{"formula": "FePO", "sg": "P21/c", "xc": "AM05+SOC", "computed band gap Eg [eV]": 0.00}
{"formula": "orthorhombic ordered Sc0.25Al0.75N", "sg": "Amm2", "case": "at p = 8 GPa", "xc": "r²SCAN", "computed band gap Eg [eV]": 3.33}
{"formula": "rhombohedral SrPtH2", "sg": "R-3m", "xc": "LDA", "computed band gap Eg [eV]": 0.93}
{"formula": "In2GaAs2Sb", "sg": "P3m1", "case": "+1.6% uniaxial strain along [0001]", "xc": "HSE12", "computed band gap Eg [eV]": 0.00}
{"formula": "HgZn4S2Se3", "sg": "R3m", "xc": "GGA-PBEsol", "computed band gap Eg [eV]": 0.75}
{"formula": "Cd3Zn2Te5", "sg": "R3m", "case": "+1.5% uniaxial strain along [11-20]", "xc": "HSE06", "computed band gap Eg [eV]": 1.54, "experiment": "Zn0.40Cd0.60Te (alloy, F-43m): band gap 1.84 eV (film, 4.5 K, exciton photoluminescence plus binding energy)"}
{"formula": "tetragonal BeHgS2", "sg": "P-4m2", "case": "-0.75% [001] uniaxial strain", "xc": "DD-RSH-CAM", "computed band gap Eg [eV]": 2.32}
{"formula": "monoclinic Sr4ZnCdBi4", "sg": "Cm", "case": "ε_biax = +3.6% in the (001) plane", "xc": "r²SCAN", "computed band gap Eg [eV]": 0.26}
{"formula": "tetragonal carborundum (SiC)", "sg": "P42/mnm", "case": "ε_biax = -1.6% in the (001) plane", "xc": "r2SCANh", "computed band gap Eg [eV]": 3.02, "experiment": "unstrained SiC (4H, P63mc): band gap 3.26 eV (300 K)"}
{"formula": "YSc2Ni3", "sg": "P4/mmm", "case": "on the lattice of YSc2Pd3", "xc": "r2SCAN+rVV10", "computed band gap Eg [eV]": 0.00}
{"formula": "trigonal CsPbO6I", "sg": "P312", "xc": "WC", "computed band gap Eg [eV]": 1.69}
{"formula": "Hg3Mg5S5Se3", "sg": "P3m1", "xc": "LDA", "computed band gap Eg [eV]": 0.19}
{"formula": "orthorhombic WPO4", "sg": "Amm2", "xc": "HSE12s", "computed band gap Eg [eV]": 0.00}
{"formula": "orthorhombic CeCoGe3", "sg": "Fmm2", "xc": "LDA", "computed band gap Eg [eV]": 0.00, "experiment": "CeCoGe3 (BaNiSn3 type, I4mm): band gap 0 eV (a metal, no gap)"}
{"formula": "cubic LaAg", "sg": "Pm-3m", "case": "in the LaIn lattice", "xc": "HSE06", "computed band gap Eg [eV]": 0.00, "experiment": "unstrained LaAg (Pm-3m): band gap 0 eV (a metal, no gap)"}
{"formula": "monoclinic ordered Sn0.5Ge0.5O2", "sg": "P21/c", "xc": "HSE06", "computed band gap Eg [eV]": 2.85}
{"formula": "B20 RuGe", "xc": "MVS", "computed band gap Eg [eV]": 0.15, "experiment": "band gap 0.15 eV (B20 cubic, ceramic, electrical resistivity)"}
{"formula": "AlHf4N4", "sg": "I4/m", "case": "at 4 GPa", "xc": "HSEsol+SOC", "computed band gap Eg [eV]": 0.00}
{"formula": "Sr3Al2As3P", "sg": "C2", "case": "+2.4% uniaxial strain along [100]", "xc": "HSE06", "computed band gap Eg [eV]": 1.82}
{"formula": "orthorhombic GeGa2O4", "sg": "Ama2", "xc": "HSE06", "computed band gap Eg [eV]": 4.65}
{"formula": "CsRb2AsF6", "sg": "R3", "xc": "GGA-PBEsol", "computed band gap Eg [eV]": 4.60}
{"formula": "cubic IrGe", "sg": "P213", "xc": "HSE06", "computed band gap Eg [eV]": 0.00, "experiment": "IrGe (Pnma): band gap 0 eV (a metal, no gap)"}
{"formula": "tetragonal AlB2N3", "sg": "P-4m2", "case": "at p = 4.5 GPa", "xc": "MS1", "computed band gap Eg [eV]": 2.82}
{"formula": "Cu3Au-type HfIr3", "case": "applied [001]–[110] shear of +2.25%", "xc": "GGA-PBEsol", "computed band gap Eg [eV]": 0.00}
{"formula": "MoW3O6", "sg": "R3", "xc": "PBEsol+DMFT", "computed band gap Eg [eV]": 0.00}
{"formula": "orthorhombic IrAl7", "sg": "Cmmm", "xc": "HSE06", "computed band gap Eg [eV]": 0.00}
{"formula": "orthorhombic InAl2B2N5", "sg": "Imm2", "case": "-3% [001] uniaxial strain", "xc": "LDA", "computed band gap Eg [eV]": 2.37}
{"formula": "monoclinic TeBr3", "sg": "Cm", "case": "at p = 1.5 GPa", "xc": "r2SCAN+D3(BJ)", "computed band gap Eg [eV]": 2.34}
{"formula": "rock-salt gallium mononitride", "sg": "Fm-3m", "case": "+1% [001] uniaxial strain", "xc": "GGA-PBEsol", "computed band gap Eg [eV]": 0.44, "experiment": "unstrained GaN (P63mc): band gap 3.39 eV (bulk)"}
{"formula": "Cs2PtSSe", "sg": "Imm2", "xc": "evGW0@PBEsol", "computed band gap Eg [eV]": 2.40}
{"formula": "La2PtNiB2N2", "sg": "P-4m2", "xc": "HSE06", "computed band gap Eg [eV]": 0.00}
{"formula": "ScZnAlO4", "sg": "R3m", "case": "-1.2% uniaxial strain along [0001]", "xc": "PBE0", "computed band gap Eg [eV]": 5.86}